DFT results

When Ga₃AlBP₅ (space group Imm2, No. 44) is calculated with r2SCAN, the cell volume per atom is 18.5 Å³/atom.
We ran PET-OMat-S (machine-learned potential) on Sr2Ca2MgCdAs2Sb2 (space group Cm) and found that its enthalpy of formation is -0.94 eV atom⁻¹.
When ordered BaMgSe₀.₅S₁.₅ (space group Pmm2, No. 25) is calculated with DD-r²SCANH, the calculated band gap is 3.78 eV.
We ran HSE06 on CaAuAlSi₂ (space group I4̄m2, No. 119) and found that its lowest q = 0 optical phonon frequency ν_opt (minus sign if imaginary) is -134.2 cm⁻¹.
When Sc₄Pb₃Ge (space group Cm, No. 8) is calculated with PET-OMAD-S (machine-learned potential), the Hill shear modulus is 27.78 GPa, the aggregate Young's modulus Y (VRH) is 73.61 GPa, the frequency of the highest optical mode at Γ in the computed cell is 226.7 cm⁻¹, the formation energy referenced to the Cmcm phases of ScPb and ScGe is 61.91 meV/atom, the Hill-averaged Poisson ratio is 0.325 and the isotropic aggregate V_P is 3.688 km/s.
We ran HSE06 on ordered Cd₀.₂₅Zn₀.₅Hg₀.₂₅Se₀.₂₅Te₀.₇₅ (space group Cm, No. 8) and found that its calculated lowest direct band-gap energy E_dir is 1.133 eV.
When NbTaCo (space group Imma, No. 74) is calculated with PBEsol (remark: without LO-TO splitting), the top zone-centre optical mode is 302 cm⁻¹.
We ran PBEsol on Hf2GaN (space group P63/mmc) and found that its room-temperature resistivity is 21.0 micro-ohm cm.
When 3C-GaP is calculated with r2SCAN, the calculated band gap is 1.85 eV. Experimentally, it has a band gap of 2.24 eV (sphalerite, 298 K).
When Sn4PbS2Se3 (space group Imm2) is calculated with LDA, the cell volume per atom is 24.9 Å³/atom.
When LuSi (space group Cmcm, No. 63) (on the lattice of HfSi) is calculated with r2SCAN, the calculated band gap is 0.00 eV. Experiment gives unstrained LuSi (Cmcm) a band gap of 0 eV (metallic, no gap).
When BaCdCu₂Zn (space group I4̄m2, No. 119) is calculated with PBEsol (remark: doubtful: it relaxed to a cell whose proportions differ from the given one's by over 8%), the N(E) within ~0.2 eV of E_F is 0.468 states/eV per atom, the Hill shear modulus is 15.50 GPa, the aggregate Young's modulus Y (VRH) is 42.56 GPa, the C11 is 71.14 GPa, the C12 is 40.30 GPa and the C13 is 52.64 GPa.
We ran PBEsol on Sc4Cu4O4SSe3 (space group P4mm) and found that its lowest q = 0 optical phonon frequency ν_opt (minus sign if imaginary) is 42.56 cm⁻¹, its ε_∞ (isotropic average) is 9.729, its lattice thermal conductivity (κ_xx + κ_yy + κ_zz)/3 at 300 K is 2.188 W m-1 K-1, its in-plane (⊥ c) lattice thermal conductivity at 300 K is 2.941 W m-1 K-1, its directionally averaged lattice thermal conductivity at 300 K without isotope scattering is 2.193 W m-1 K-1 and its static refractive index n(0) averaged over directions is 3.119.
When CoGa₂Se₄ (space group I4̄2m, No. 121) is calculated with PBEsol0, the max. atomic spin moment m_s is 2.542 μ_B.
We ran r²SCAN+SOC on WTa₃ (space group Immm, No. 71) and found that its N(E) within ~0.4 eV of E_F is 1.062 states/eV per atom.
We ran PET-OMAD-S+D3(BJ) (machine-learned potential) on MgLiVO₄ (space group Cmcm, No. 63) (at 5 GPa) (remark: without LO-TO splitting) and found that its top zone-centre optical mode is 928 cm⁻¹.
When AuRh (space group P6̄m2, No. 187) is calculated with MACE-MPA-0 (machine-learned potential), the cell volume per atom is 16.0 Å³/atom.
When Ca2SCl2 (space group R-3m) is calculated with LMBJ, the effective mass of electrons is 1.02 mₑ.
When Ba₂ZnWS₆ (space group Fm3̄m, No. 225) is calculated with HSE06, the calculated lowest direct band-gap energy E_dir is 0.541 eV.
When CuS (space group F4̄3m, No. 216) is calculated with r2SCAN (remark: without LO-TO splitting), the top zone-centre optical mode is 274 cm⁻¹. When CuS (hexagonal covellite, P63/mmc) is measured, the highest zone-centre phonon is 474.6 cm⁻¹ (powder, nanostructure, Raman spectroscopy).
When Au₂SnSb (space group R3̄m, No. 166) is calculated with PBEsol, the N(E) within ~0.2 eV of E_F is 0.415 states/eV per atom, the average v_F is 10.11 10⁵ m/s, the isotropically averaged Drude plasma energy is 8.583 eV, the unscreened plasma energy in the basal plane is 8.893 eV, the Drude plasma energy ħω_p along the c axis is 7.928 eV and the orientationally averaged ρλ figure of merit is 8.251 10⁻¹⁶ Ω m².
When AuGa₇ (space group Fm3̄m, No. 225) is calculated with HSE06, the N(E) within ~0.2 eV of E_F is 0.276 states/eV per atom.
When ordered Ba₂Si₀.₂₅Ge₀.₇₅O₄ (space group Pm, No. 6) is calculated with HSE06, the frequency of the highest optical mode at Γ in the computed cell is 909.8 cm⁻¹ and the formation energy referenced to the Pnma phases of Ba₂SiO₄ and Ba₂GeO₄ is 2.149 meV/atom.
We ran HSE06 on Ti₄NiGaC₂ (space group P6̄m2, No. 187) and found that its lowest q = 0 optical phonon frequency ν_opt (minus sign if imaginary) is 88.28 cm⁻¹.
When TiSi3C4 (space group P3m1) (+2.4% uniaxial strain along [1-100], other dimensions held) is calculated with TASK, the calculated band gap is 1.43 eV.
When Li₂CuRh₃S₆ (space group R3̄, No. 148) is calculated with rMS-RPBEl, the cell volume per atom is 15.6 Å³/atom.
We ran r2SCAN on RbCrF₆ (space group R3̄, No. 148) (-1.2% biaxial strain in the (0001) plane) and found that its cell volume per atom is 14.6 Å³/atom.
When Sc₂Mn₂Ni₃Rh (space group Fmmm, No. 69) is calculated with PBEsol, the enthalpy of formation is -0.32 eV atom⁻¹.
When HfSeTe (space group P3m1, No. 156) is calculated with rMS-RPBEl, the N(E) within ~0.2 eV of E_F is 0.152 states/eV per atom and the average v_F is 3.262 10⁵ m/s.
When La7Al (space group Fm-3m) is calculated with SevenNet-0 (machine-learned potential), the K_0 is 27 GPa.
When K₂PtAs₂ (space group Cmcm, No. 63) is calculated with r²SCAN+SOC, the enthalpy of formation is -0.61 eV atom⁻¹.
When ordered Ge₀.₂₅Si₀.₇₅ (space group Cmcm, No. 63) (-1.5% biaxial strain in the (001) plane) is calculated with HSE06, the calculated lowest direct band-gap energy E_dir is 0.981 eV.